Computed values

| formula | symmetry | case | method | remark | result | lab value |
|---|---|---|---|---|---|---|
| GaAlN2 | Cm | neutral Al vacancy (site 1 of 3), 36-atom cell | PBE | - | total spin moment ms of the cell 3 μB; maximum spin magnetic moment on a single atom 0.438 μB | - |
| monoclinic KO3Cl | P21/m | (010) surface, 8.4 Å film | r²SCAN | - | mean nearest-neighbour distance 1.729 Å; geometric slab thickness excluding atomic radii 7.812 Å; shortest interatomic distance d_min 1.474 Å | - |
| GeSb₂SeTe₃ | R3m | - | HSE06 | - | calculated bandgap energy 0.5 eV | - |
| Ge₂SbAlSe₅ | P3m1 | two-dimensional crystal, 1 layer thick | r²SCAN | - | calculated smallest direct gap 0.915 eV | - |
| Au₅Sr | P6/mmm | neutral vacancy on the gold sublattice (VAu) (8-fold site), 36 atoms per supercell | PBE+D3(BJ) | - | density of states within about 0.4 eV of the Fermi energy 0.349 states/eV per atom | - |
| t-ZrO₂ | - | - | PET-OMat-S (machine-learned potential) | - | average volume per atom 12 Å3/atom | volume 11.13 Å³/atom (diffraction) |
| WTaSi₄ | Cmmm | (010)-oriented surface, 16.0 Å thick layer | PBEsol | - | density of states within about 0.2 eV of the Fermi energy 0.366 states/eV per atom | - |
| FeS | - | two-dimensional crystal | HSE06 | doubtful: this k-mesh is coarse for a metal | work function φ 5.0 eV | - |
| TiPbO₃ | R3m | - | PBEsol0 | doubtful: the step to a band edge, which was taken from another method's bands, may not hold here | calculated bandgap energy 4.6 eV | - |
| AlBN₂ | Cm | sulfur-on-nitrogen substitution (SN) (4-fold site), sublattice concentration 1/16 | rev-vdW-DF2 | - | substitutional energy 4.7 eV | - |
| ZrHfCN | R3m | (112̄0)-oriented surface, 8.1 Å thick layer | PBE | - | work function φ 3.1 eV | - |
| TaTeF₂ | P4/mmm | neutral vacancy on the tantalum sublattice (VTa), 32 atoms per supercell | rev-vdW-DF2 | - | density of states within about 0.4 eV of the Fermi energy 0.474 states/eV per atom | - |
| ordered GaP₀.₅Sb₀.₅ | P3m1 | - | PBEsol | - | density of states within about 0.2 eV of the Fermi energy 0.055 states/eV per atom | - |
| Ta₂CrTiO₈ | Imm2 | - | PBEsol | - | density of states within about 0.4 eV of the Fermi energy 0.384 states/eV per atom; spin polarization ratio near the Fermi energy -0.85 %; maximum spin magnetic moment on a single atom 2.369 μB; excess enthalpy over a mechanical mixture of I41md CrTaO₄ and I41md TiTaO₄ -7.475 meV/atom | - |
| Bi4Se3Te3 | Cm | Ge substituting for Bi (site 3 of 4), 1 in 12 | rVV10 | doubtful: the moment doesn't fit the electron count, so bands are partly filled on this k-mesh | calculated gap between the highest occupied and lowest unoccupied levels 0.000 eV | - |
| MgZn3O4 | P3m1 | Cu substituting for Mg, 1 in 4 | r²SCAN | - | calculated largest eigenvalue gap in the neighborhood of the Fermi level 0.529 eV; calculated gap between the highest occupied and lowest unoccupied levels 0.417 eV | Mg0.25Zn0.75O (alloy, wurtzite, P63mc): band gap 3.8 eV (film, 300 K, optical absorption) |
| rock-salt NaBr | Fm3̄m | (110)-oriented surface, 4.3 Å thick layer | PBE | - | mean nearest-neighbour distance 2.806 Å; geometric slab thickness excluding atomic radii 2.280 Å; shortest interatomic distance d_min 2.806 Å | - |
| 211 MAX phase AlV₂C | - | - | TPSS | - | density of states within about 0.4 eV of the Fermi energy 0.540 states/eV per atom | - |
| ThCr2Si2-type Ir₂LaSi₂ | - | - | PET-OMat-S (machine-learned potential) | - | average volume per atom 18 Å3/atom | volume 17.18 Å³/atom (diffraction) |
| SnCuAg | I4/mmm | - | PET-MAD-S 1.6 (machine-learned potential) | - | C44 6.18 GPa; Voigt-Reuss-Hill Poisson ratio ν_VRH 0.413; longitudinal sound velocity vl (polycrystalline) 3.344 km/s; polycrystalline transverse sound velocity 1.285 km/s; elastic Debye temperature θD 164.2 K | - |
| GaSe | - | neutral vacancy on the selenium sublattice (VSe) in a sheet, 36-atom supercell, Se-rich conditions | PBEsol | - | defect formation enthalpy ΔHf 2.8 eV | - |
| GaSc₂N₃ | Cmc2₁ | - | r²SCAN | - | length of lattice vector a 10.73 Å; cell length b 6.184 Å; unit-cell parameter c 4.574 Å | - |
| rock-salt ZnO | Fm3̄m | neutral native oxygen interstitial (Oᵢ), 32-atom supercell, O-rich conditions | PW91 | doubtful: it includes the strain energy of another functional's geometry | defect formation enthalpy ΔHf 1.7 eV | - |
| Hg3SeTe2 | P3m1 | (11-20) surface, 9.1 Å film | LDA | - | VBM depth below vacuum 5.2 eV | - |